DFT results

| crystal | space group | theory | B_0 [GPa] | lab value |
|---|---|---|---|---|
| Mg5Zn4O9 | C2/m | r²SCAN | 178 | - |
| hafnium dichloride | R3m, no. 160 | r2SCAN+rVV10 | 44 | - |
| Ca2TiSiO6 | P21/c | r²SCAN | 216 | Ca2TiSiO6 (Fm-3m): bulk modulus = 188 GPa (ultrasonic interferometry) |
| Cu2ZnSiS4 | C2/m | r2SCAN+rVV10 | 53 | - |
| Co2MoTiSi2 | Pmn21, no. 31 | r2SCAN+rVV10 | 237 | - |
| Ca15GeSi16N32 | P1 | r2SCAN+rVV10 | 140 | - |
| Ti7Zr4SbO24 | P1, no. 1 | r²SCAN | 166 | - |
| Ru2YP2 | I4/mmm, no. 139 | r²SCAN | 171 | - |
| GaTi2Hf | Cmcm, no. 63 | r²SCAN | 109 | - |
| Sr3O4H2 | R-3m, no. 166 | r2SCAN+rVV10 | 57 | - |
| Li2SiSe3 | Cmc21, no. 36 | r2SCAN+rVV10 | 34 | - |
| PdGe | P4/nmm | PBEsol | 146 | - |
| TlPa3O8 | R-3m | r2SCAN+rVV10 | 89 | - |
| calcium metagermanate perovskite | Pnma, no. 62 | r²SCAN | 199 | bulk modulus = 198 GPa (orthorhombic GdFeO3-type perovskite, ceramic, ultrasonic measurement) |
| Al2TeO6 | P42/mnm, no. 136 | r2SCAN+rVV10 | 232 | - |
| Bi5La3O12 | C2/m, no. 12 | r²SCAN | 64 | - |